DFT results

* CaZnF4 [I41/a]: r²SCAN+rVV10 energy of formation -3.4 eV per atom
* VCoGe [Pnma, #62]: r2SCAN bulk modulus 163 GPa
* Sr3Ge2B6O16 [P-1], (011) surface: r2SCAN surface energy 0.7 J/m²
* MgZr3O [Cmcm, #63]: r2SCAN net moment 0.0 μB per atom
* La3FeO6 [Cmc21, #36]: r²SCAN+U theoretical least direct gap 3.64 eV
* Y3RuO7 [C2221, #20]: HSE06 theoretical least direct gap 2.45 eV, theoretical band gap with spin-orbit coupling 2.24 eV
* B2 CaO: PBE0 (remark: without LO-TO splitting) top optical phonon 149 cm⁻¹ [measured: CaO (Fm-3m): highest zone-centre phonon = 295 cm⁻¹ (infrared dielectric response)]
* Cu3In2GaSe6 [C2, #5]: HSE06 theoretical band gap 1.0 eV
* SrMg2As2(0001) [P-3m1, #164]: r²SCAN+rVV10 surface energy 0.8 J/m²
* Mg2Ni3O8 [C2/m, #12], no spin: r²SCAN+U density 4.40 g/cm³, states at Fermi level 0.111 per eV per atom
* MnFe14Ga(021) [Cmmm, #65]: r2SCAN surface energy 2.3 J/m²
* AgV3O8 [P21/m, #11]: DD-RSH-CAM with spin-orbit coupling theoretical band gap 3.1 eV
* BaSm2CoO5 [Imm2, #44], temperature: 300: Boltzmann equation in r²SCAN+U mean width of the phonons, as a share of their frequency, at 300 K by the Boltzmann equation in r2SCAN+U 5.02 %, share of the lattice thermal conductivity that is tunnelling between modes at 300 K by the Boltzmann equation in r2SCAN+U 20.35 %
* RhSbO4 [I41md, #109]: r2SCAN density 7.15 g/cm³, energy above competing phases -43 meV/atom, cohesive energy 4.53 eV/atom
* Gd4Mo4O11 [Pbam, #55]: r²SCAN+U with independent particles and r²SCAN+U's gap spread of the onset of absorption between polarisations 0.00 eV, electronic permittivity by independent particles 6.49, absorption coefficient at 589 nm 7.10 per μm, limiting solar efficiency of a film 30 nm thick 8.4 %
* Zr5In4Al(105) [P4/mmm, #123]: r2SCAN surface energy 1.4 J/m²
* Sc4O5 [I4/m, #87]: r2SCAN net moment 0.0 μB per atom
* BiIn2Se4 [Imma, #74]: r²SCAN+rVV10 energy of formation -0.5 eV per atom
* BeP2 [C2/c, #15]: r2SCAN net moment 0.0 μB per atom
* La2PtO4 [I4/mmm, #139]: r²SCAN+rVV10 bulk modulus 148 GPa
* HfNb2C2(103) [Immm, #71]: r2SCAN work function 3.9 eV
* Dy3Cu3Sb4 [I-43d]: r2SCAN bulk modulus 84 GPa
* Sr2Fe(CN)2 [Ibam]: r2SCAN density 4.70 g/cm³, energy above competing phases 9 meV/atom, cohesive energy 5.33 eV/atom
* NdGeSi [Imma]: r2SCAN (remark: 4f moments left out) net moment 0.0 μB per atom
* ScCrO3 [Pnma], (121) surface: r²SCAN+U surface energy 1.7 J/m²
* Mo3Se3Br [R-3]: r²SCAN+rVV10 density 6.49 g/cm³, energy above competing phases 12 meV/atom, cohesive energy 4.59 eV/atom, states at Fermi level 0.45 per eV per atom
* Ba2ZnTeO6 [C2/m]: r2SCAN bulk modulus 116 GPa [measured: Ba2ZnTeO6 (12-layer polytype, R-3m): bulk modulus = 108 GPa (powder, synchrotron X-ray diffraction in a diamond anvil cell with neon)]
* BiMoO4 [Pnna, #52], spins: c: HSE06 with spin-orbit coupling, spins along c band gap by HSE06 with spin-orbit coupling 0.23 eV
* Cr2SiB2 [Cmmm], (111) surface, no spin: r2SCAN surface energy 2.3 J/m²
* Cu2CoSiO5 [C2/m], temperature: 300: HSE06 (remark: without scattering by spins) lattice thermal conductivity in its best direction at 300 K by the Boltzmann equation in HSE06 4.29 W/(m K), mean lattice thermal conductivity with one isotope of each element at 300 K by the Boltzmann equation in HSE06 2.92 W/(m K), lattice thermal conductivity along a at 300 K by the Boltzmann equation in HSE06 2.86 W/(m K), lattice thermal conductivity along b at 300 K by the Boltzmann equation in HSE06 2.77 W/(m K), lattice thermal conductivity along c at 300 K by the Boltzmann equation in HSE06 4.13 W/(m K)
* Mg5Pd10Si16 [F-43m]: r2SCAN net moment 0.0 μB per atom
* YInS3 [Pnma], element: In: r²SCAN, harmonic lowest optical phonon at Γ (negative if imaginary) by r2SCAN -42 cm⁻¹, highest phonon at Γ without the LO shift by r2SCAN 332 cm⁻¹, lowest phonon among the waves that double the cell (negative if imaginary) by r2SCAN -39 cm⁻¹, most imaginary phonon (negative, or 0 if there is none) by r2SCAN -42 cm⁻¹, top of the phonon spectrum by r2SCAN 357 cm⁻¹